monoclinic Ge2H2Cl4 (P2_1/c) by LDA -> directional harmonic mean hole mass ⟨1/mh*⟩⁻¹ 1.524 m_e
orthorhombic intermetallic Pd5Sn (Pmmn) by BLYP (remark: doubtful: it includes the strain energy of another functional's geometry) -> ΔEf -0.2 eV per atom
tetragonal intermetallic Zr2FeIr (P4/mmm), ↑↑↓ spin order by LDA (remark: doubtful) -> ΔE vs. the FM-start solution 12.59 meV per Fe atom
Mn4NiAl5 (P4/mmm) by PBEsol -> crystallographic density Dx 5.489 g cm⁻³, mean nearest-neighbour distance 2.542 Å, cell parameter a 2.751 Å, c 16.52 Å, average nearest-neighbor distance at the 8-coordinate Ni site 2.479 Å
triclinic C4H6N4O3Se2 (P-1), 3 GPa by HSE06+D3 -> computed smallest direct gap 4.000 eV
NaTlIn2ICl3 (Pm) by PET-OMat-S (machine-learned potential) -> G_VRH 4.06 GPa, Hill Young's modulus EH 10.57 GPa, Voigt-Reuss-Hill Poisson ratio ν_VRH 0.300, speed of sound (longitudinal, polycrystalline) 1.818 km/s, vt (polycrystal) 0.972 km/s, elastic-constant Debye temperature TD 100.5 K
TiVMo2N4 (P3m1), on the lattice of ZrVMo2N4 by PBEsol+DMFT -> largest long-lived d-shell local moment in the paramagnetic state 0.627 μ_B, maximum instantaneous local moment of a d shell 1.844 μ_B, quasiparticle mass enhancement 1.523
hexagonal zirconium oxide Zr3O (P6_322), ε_biax = +0.5% in the (0001) plane by r2SCAN -> cell volume per atom 18 Å3/atom [measured: unstrained Zr3O (R-3c): volume 17.83 Å³/atom (diffraction)]
PuO (R-3m), +2.4% uniaxial strain along [1-100], other dimensions held by HSE06 (remark: doubtful: the cells may be in different spin or electronic states, so their differences needn't come from the stated change) -> magnetic moment 0.0 μB/atom
Hg2NI (P63/mmc) by PBEsol -> directional harmonic mean hole mass ⟨1/mh*⟩⁻¹ 0.555 m_e, G_VRH 12.77 GPa, Hill Young's modulus EH 35.64 GPa, C11 76.50 GPa, C12 49.98 GPa
4H-zinc monosulfide, ε_biax = +0.5% in the (11-20) plane by Stillinger-Weber (force field) -> E_strain 0.299 meV per atom, mean in-plane stress σ∥ (positive = tensile) 0.477 GPa
MgCd4S3Te2 (R3m), +1.5% uniaxial strain along [0001] by MACE-MPA-0+D3(BJ) (machine-learned potential) -> E_strain 1.101 meV per atom, uniaxial stress (+ tensile, − compressive) 0.831 GPa